Simulation summary

compound	space group	system	method	remark	result	observed
CrF2	P21/c, No. 14	-	DFT-LDA	-	maximum local spin moment 3.720 μB	ordered moment = 3.6 μB (for Cr, give or take 0.2, at 1.9 K, by neutron diffraction, on a powder)
Ca2HfO6V	P4/mmm, No. 123	-	HSE	doubtful	maximum local spin moment 0.766 μB	-
Cs2CuF6Fe	P-3m1, No. 164	-	r²SCAN	-	maximum local spin moment 4.160 μB	-
Ir2Nd2O7	Fd-3m, No. 227	biaxial ε∥ = +3%, (001) plane	GGA-PBE	-	maximum local spin moment 2.831 μB; strain energy Es 18.31 meV atom⁻¹; average in-plane stress (tensile positive) 7.851 GPa	unstrained Ir2Nd2O7 (pyrochlore, Fd-3m): ordered moment = 2.4 μB (powder, for Nd, neutron scattering)
NiO3Zn2	P-3m1, No. 164	biaxial ε∥ = -1%, (0001) plane	DFT-LDA	-	maximum local spin moment 1.478 μB	-
AgCdCoF6	P-31c	-	r²SCAN	-	maximum local spin moment 3.010 μB	-
MgO8ScV3	Cc, No. 9	-	r²SCAN	-	maximum local spin moment 1.680 μB	-
Gd2GeLi2Si	Pmmn, No. 59	-	PBE+U	-	maximum local spin moment 6.960 μB	-